Computed values

Crystal	Symmetry	System	experiment	Method	Remark	Result
ZrMg	-	(001)-oriented film, t_film ≈ 10 Å, surface ∥ parent {100}_cubic	-	EV93	-	work function 3.3 eV
Ca2Zn3In	Cm	Ag substituting for In, 1 in 4	-	HSE06	-	substitution energy 0.5 eV
rhombohedral Sn₂AgTeSe₃	R3̄m, No. 166	neutral Ar interstitial, 28-atom supercell	-	r2SCAN	-	maximum atomic displacement in the host lattice 2.386 Å
monoclinic TcKO₃ (001)	P2₁/m, No. 11	film 6.5 angstroms in thickness	-	BEEF-vdW	-	calculated energy gap 1.1 eV
chalcopyrite silver aluminum ditelluride	-	P atom occupying an Al lattice site, on 1 of 8 sublattice sites	-	HSE06	-	substitution energy 3.1 eV
orthorhombic Cu₅PdY₆	Cmmm, No. 65	Mn atom occupying a Cu lattice site (site 2 of 3), on 1 of 15 sublattice sites	-	r2SCAN	-	density of states within about 0.4 eV of the Fermi energy 0.635 states/eV per atom; spin polarization near the Fermi level -3.52 %; total magnetic moment per cell 3.941 Bohr magnetons; largest on-site spin moment 4.310 Bohr magnetons
monoclinic Ga₅InMg₆ (010)	C2/m, No. 12	film 6.4 angstroms in thickness	-	HSEsol	-	work function 3.9 eV
monoclinic HfPbTl₂Se₄	C2/c, No. 15	-	a = 15.948, b = 8.472, c = 6.973 Å (on the paper's own axes)	r2SCAN	-	lattice parameter a 16.07 Å; unit-cell parameter b 8.551 Å; unit cell dimension c 7.056 Å
monoclinic BiFeLaBaO₆	Cm, No. 8	neutral O vacancy (site 2 of 4), pure-element reservoirs, 30-atom supercell	-	r2SCAN	-	defect formation energy 1.8 eV
Mg5Zn	P4/mmm	-	-	r2SCAN	-	density of states within about 0.4 eV of the Fermi energy 0.375 states/eV per atom
rhombohedral CaSb₇Te₆	R3m, No. 160	large pair separation	-	HSE06	doubtful: it includes the strain energy of another functional's geometry	pairwise interaction energy ΔE_int (positive = repulsive) 2.168 eV
Hf3Co2Zn3	P31m	Fe substituting for Co, 1 in 6	-	HSE06	-	density of states within about 0.4 eV of the Fermi energy 0.449 states/eV per atom